With DFT (PBEsol), we obtain for palladium ditelluride [No. 58] a density of states within about 0.2 eV of the Fermi level of 0.530 states/eV per atom.

Calculations on Ag$_2$PbS$_4$Zn [No. 82] with r2SCAN meta-GGA yield a density of 5.396 g/cm³, a mean distance to the nearest neighbour of 2.414 Å, a lattice constant a of 5.838 Å, a lattice constant c of 11.13 Å and a mean distance from the Pb site to its 4 nearest neighbours of 2.543 Å.

With r2SCAN meta-GGA, we obtain for niobium tungsten ruthenium carbide (NbW2RuC4) [#35] a formation energy of -0.13 eV/atom.

Calculations on BaSbO3 [R3] (on the lattice of BaBiO3) with RS-DDH yield a theoretical band gap of 3.76 eV. Experimentally, unstrained BaSbO3 (breathing-distorted cubic perovskite, Fm-3m) has a smallest direct gap of 2.54 eV (powder, 300 K, diffuse reflectance spectroscopy).

With r2SCAN meta-GGA, we obtain for silver thioaluminate [No. 156] (+3% biaxial strain in the (0001) plane) a theoretical band gap of 2.28 eV. As measured, unstrained AgAlS2 (chalcopyrite, I-42d) has a band gap of 3.13 eV.

Calculations on MoPt2S6 [C2/m] with r2SCAN+rVV10 yield a volume of 19.9 Å³/atom.

With HSE06 hybrid DFT, we obtain for MoN$_3$Y [No. 40] a theoretical smallest direct gap of 2.341 eV.

With SG4, we obtain for As$_2$BaNa$_4$ [No. 166] a volume of 26.6 Å³/atom.

Calculations on Au$_2$HfZn [No. 225] with MACE-MPA-0 (machine-learned potential) yield a formation energy of -0.43 eV/atom.

Calculations on Al$_2$AsGa$_2$N$_3$ [No. 8] with DFT (PBEsol) yield a formation energy of -0.51 eV/atom.

Calculations on BaSrSi [F-43m] with HSE06 hybrid DFT yield a volume of 40.0 Å³/atom.

Calculations on Mg$_2$NSb [No. 166] with HSE06 hybrid DFT yield a theoretical band gap of 0.00 eV.

Calculations on rutile germanium(IV) oxide [No. 136] (+1% biaxial strain in the (110) plane) with HSE06 hybrid DFT yield a theoretical smallest direct gap of 3.415 eV. Experiment gives unstrained GeO2 (rutile, P42/mnm) a band gap of 4.68 eV (10 K, optical absorption).

Calculations on MnZn$_3$Zr$_2$ [No. 166] with DFT (PBEsol) yield an elastic Debye temperature of 403.3 K.

Calculations on AsNP$_6$Pt$_4$ [No. 1] with DFT (PBEsol) yield a volume of 15.1 Å³/atom.

With r2SCAN+D3(BJ), we obtain for TiHfS4 [P-6m2] a volume of 20.8 Å³/atom.

With DFT-LDA, we obtain for NaPt$_2$Te$_3$ [No. 166] a theoretical band gap of 0.00 eV.

Calculations on GaAlB2Sb4 [Cm] with HSE06 hybrid DFT yield a theoretical smallest direct gap of 0.809 eV.

Calculations on B$_2$NP [No. 115] with DFT (PBEsol) (remark: without LO-TO splitting) yield a highest zone-center phonon of 910 cm-1.

With HSE06 hybrid DFT, we obtain for AlCu$_2$InS$_2$Se$_2$ [No. 1] a formation energy of -0.75 eV/atom.

Calculations on Al$_2$GaSb$_3$ [No. 119] with PET-OMat-S (machine-learned potential) yield a volume of 30.2 Å³/atom.

Calculations on Mo$_2$SbSn$_3$ [No. 42] with SOGGA11 yield a density of states within about 0.2 eV of the Fermi level of 0.508 states/eV per atom.

Calculations on NiP$_2$PdRu$_2$ [No. 115] with r2SCAN meta-GGA yield a density of 8.764 g/cm³, a mean distance to the nearest neighbour of 2.352 Å, a mean distance from Pd to its 4 nearest neighbours of 2.402 Å and a mean distance from Ni to its 4 nearest neighbours of 2.327 Å.

With DFT (PBEsol), we obtain for Ba$_2$Mn$_2$O$_8$Sr [No. 166] (-0.75% biaxial strain in the (0001) plane) a largest spin moment on one atom of 1.436 μB, an energy relative to the unstrained cell of 0.675 meV/atom and a mean in-plane stress, positive in tension of -0.993 GPa.

With DFT (PBEsol), we obtain for Mg$_3$Zr [No. 123] a resistivity at 300 K of 16.2 μΩ cm.

With DFT-LDA, we obtain for Ag2ZnSiSe3S [P1] an energy of mixing from Ag2ZnSiSe4 and Ag2ZnSiS4 in the I-4 structure of 2.232 meV/atom.

With mBJ, we obtain for LiMgSeI [R3m] a theoretical smallest direct gap of 4.368 eV.

With SevenNet-l3i5 (machine-learned potential), we obtain for LaPd$_2$Sb$_2$Sr [No. 164] a formation energy of -1.05 eV/atom.

Calculations on CuGe$_3$NiO$_8$ [No. 8] (-2.25% biaxial strain in the (100) plane, other dimensions held) with HISS yield a largest spin moment on one atom of 1.749 μB, an energy relative to the unstrained cell of 18.34 meV/atom and a mean in-plane stress, positive in tension of -13.57 GPa.

With DFT (PBEsol), we obtain for CoIn$_5$La [No. 123] (remark: without LO-TO splitting) a highest zone-center phonon of 187 cm-1.

Calculations on AlGaInP$_3$ [No. 44] with r2SCAN meta-GGA yield a hole mass (harmonic mean over directions) of 0.268 m_e.

With DFT-LDA, we obtain for N$_5$V$_2$W$_3$ [No. 187] a density of states within about 0.2 eV of the Fermi level of 0.433 states/eV per atom.